Computed values

Q: What does vdW-DF-cx give for Co3Sn2S2 [R-3m] (spins ferromagnetic) (remark: doubtful: the smearing may have much effect on the result)?
A: The largest atomic spin magnetic moment is 0.204 μB.
In experiments on Co3Sn2S2 (rhombohedral shandite-type, kagome Co layers, R-3m), the ordered moment is 0.32 μB (single crystal, for Co, 2 K, bulk magnetization).

Task: estimate the rev-vdW-DF2+U result for monoclinic MnZnTe$_{2}$ (manganese zinc telluride) [Cm, No. 8] (under biaxial strain of -0.75% in the (010) plane).
Answer: largest atomic spin magnetic moment 4.520 μB

Task: estimate the DFT-LDA result for a sheet of CeTe3 (-2% biaxial strain in its plane).
Answer: largest atomic spin magnetic moment 0.665 μB, strain-induced change in total energy 13.75 meV atom⁻¹ and mean normal membrane stress (tension positive) -4.792 N/m

Task: estimate the GGA-PBE result for rhombohedral La$_{2}$TiInO$_{6}$ (lanthanum titanium indium oxide) [R$\bar{3}$, No. 148].
Answer: largest atomic spin magnetic moment 0.863 μB